According to DFT-HSE06, an isolated sheet of hafnium(IV) sulfide has a calculated lowest direct bandgap of 3.017 eV.
According to revPBE, CuIn (R-3m) (remark: doubtful) has a mean Fermi speed of 10.55 10⁵ m/s.
At the DFT-PBEsol level, KBe2BO3F2 (R32) (+0.8% uniaxial strain along [11-20]) shows a me* of 0.58 m0.
According to DFT-PBE, hafnium titanate (P-4m2) has a formation energy from the elements of -3.11 eV per atom. Experimentally, HfTiO4 (orthorhombic alpha-PbO2 type, disordered, Pbcn) has a formation enthalpy of -2034 kJ/mol, or -3.513 eV/atom (powder, 298 K, oxide-melt solution calorimetry with tabulated oxide enthalpies).